DFT results

r²SCAN+rVV10 predicts that TaO2Br (tantalum dioxybromide) in Cmcm has an energy of formation of -2.53 eV per atom.

r²SCAN gives InGaO3 in R3c a density-of-states mass of the electrons of 0.22 mₑ, an electron mass in the lightest direction of 0.22 mₑ, an electron mass in the heaviest direction of 0.22 mₑ, an electrons' distance to the next band at their edge of 3.45 eV, a density-of-states mass of the holes of 9.50 mₑ and a hole mass in the lightest direction of 2.39 mₑ.

r²SCAN predicts that Ag3Sn in I4/mmm has a shear modulus of 22.3 GPa and a Young's modulus of 61.6 GPa. In the lab, Ag3Sn (Pmmn) shows a Young's modulus of 75 GPa (nanoindentation).

r²SCAN predicts that LaI2Br in Cmcm has an electronic permittivity of 4.60.

r²SCAN predicts that LiCdSn4 in P4/mmm has a calculated band gap of 0.00 eV.

r²SCAN predicts that Ba2YPaO6 in Fm-3m (remark: without LO-TO splitting) has a top optical phonon of 783 cm⁻¹.

r²SCAN predicts that Ba2Rh2I in P63/mmc has a density of 6.19 g/cm³, an energy above competing phases of -66 meV/atom, a cohesive energy of 4.09 eV/atom and a states at Fermi level of 0.66 per eV per atom.

r²SCAN gives L12 NbZn3 a width of the hyperbolic range of photon energy of 0.00 eV, a chroma C* of 6, a lightness L* of 67, a redness a* of 3, a yellowness b* of -5 and a least plasma energy over polarisations of 4.61 eV.

a calculation of effective masses (r²SCAN on HSE06's structure, without spin-orbit coupling) predicts that TlBa2NbO6 in Fm-3m has a mean hole mass of 0.75 mₑ, a density-of-states mass of the electrons of 0.70 mₑ, an electron mass in the lightest direction of 0.34 mₑ, an electron mass in the heaviest direction of 0.34 mₑ, an electrons' distance to the next band at their edge of 1.28 eV and a density-of-states mass of the holes of 8.64 mₑ.

r²SCAN gives SrSiF6 (strontium hexafluorosilicate) in R-3m a density of 4.10 g/cm³, an energy above competing phases of -106 meV/atom and a cohesive energy of 5.28 eV/atom.

r²SCAN gives YbPd3H in Pm-3m a density of 11.75 g/cm³, an energy above competing phases of 17 meV/atom and a cohesive energy of 3.99 eV/atom.

PBEsol gives Ra3Al2N4 in Pnna a volume of 18.4 Å³ per atom.

r²SCAN+rVV10 predicts that thortveitite-type indium germanate in C2/m has a density of 5.71 g/cm³, an energy above competing phases of 33 meV/atom and a cohesive energy of 4.92 eV/atom.

r²SCAN gives Mg3Ti2B2O4 in R-3m a volume of 9.2 Å³ per atom.

PBEsol gives Au2TlBi in P-6m2 a logarithmic mean energy of the phonons that couple of 5.5 meV, a London penetration depth without defects of 37 nm, a coherence length without defects of 1267 nm and a product of λ and the phonons' mean square energy of 28 meV².

HSE06 gives Rb2TiO3 (rubidium metatitanate) in I4mm a calculated band gap of 2.92 eV.

r²SCAN+rVV10 predicts that TiTaO4I in Pmm2 (remark: without LO-TO splitting) has a top optical phonon of 721 cm⁻¹.

PBEsol gives TiMoP2 in P-6m2 an energy of formation of -0.99 eV per atom.

r²SCAN+rVV10 predicts that HNO3 in Cmc21 has a volume of 11.2 Å³ per atom.

r²SCAN gives Pt3Al5Si in Imm2 a least plasma energy over polarisations of 6.56 eV, a share of sunlight that a flat surface absorbs of 21 %, a plasmonic quality −ε1/ε2 at 633 nm of 3.34, a reflectance at 633 nm of 87 %, a transmittance of daylight through a film 10 nm thick of 60 % and a contrast of the reflectance between polarisations at 633 nm of 1 points.

r²SCAN gives La3Os in Cmcm a density of 7.98 g/cm³, a cohesive energy of 5.11 eV/atom and a states at Fermi level of 1.082 per eV per atom.

PBEsol gives CaTaN2 in Fd-3m a volume of 11.8 Å³ per atom.

r²SCAN+rVV10 predicts that KNa2BP2 in P2_1/c has a density of 1.79 g/cm³, an energy above competing phases of 4 meV/atom and a cohesive energy of 3.27 eV/atom.

HSE06+D3 predicts that Sn(NH2)2F2 in C2/m has an energy of formation of -1.06 eV per atom.